DFT results

* W3MoSe8 in Pmm2, +1.5% biaxial strain in the (010) plane: GFN1-xTB (tight binding) atomic volume 19.5 Å^3/atom
* SnCu2Te3 in No. 9: MACE-MPA-0 (machine-learned potential) atomic volume 29.4 Å^3/atom
* ordered In0.5Ga0.25Al0.25N in No. 115: r2SCAN atomic volume 13.1 Å^3/atom
* WTeO6 in No. 148: PET-OMAD-S (machine-learned potential) atomic volume 12.4 Å^3/atom
* ordered Sn0.25Si0.75 in No. 115: MACE-MPA-0 (machine-learned potential) atomic volume 24.0 Å^3/atom
* GeSiCSn in No. 25: PBEsol atomic volume 17.8 Å^3/atom
* WNbGeSi3 in No. 8: MACE-MPA-0 (machine-learned potential) atomic volume 14.4 Å^3/atom
* GaAs, (001) biaxial strain, ε = -0.75%: Tersoff (force field) atomic volume 22.4 Å^3/atom; vs observed: unstrained GaAs (F-43m): volume 22.59 Å³/atom (diffraction)
* NiAgZr2 in No. 123: PBEsol atomic volume 17.4 Å^3/atom
* Hf5CN4 in R-3m: PBEsol atomic volume 11.6 Å^3/atom
* AlB5N5P in No. 156, P = 8 GPa: r2SCAN+D3(BJ) atomic volume 8.6 Å^3/atom
* SnPb6S7 in No. 148: PBEsol atomic volume 25.4 Å^3/atom
* NbTaC in No. 156, uniaxial strain ε = +1.2% along [1-100]: PET-OMAD-S (machine-learned potential) atomic volume 13.8 Å^3/atom
* Pt4GeSi3 in Pmc21: PBE atomic volume 15.8 Å^3/atom
* SrSnTi2O6 in P4/mmm: PBE atomic volume 12.4 Å^3/atom
* HfSiO4 in No. 36: PBEsol atomic volume 23.0 Å^3/atom; vs observed: HfSiO4 (I41/amd): volume 10.73 Å³/atom (diffraction)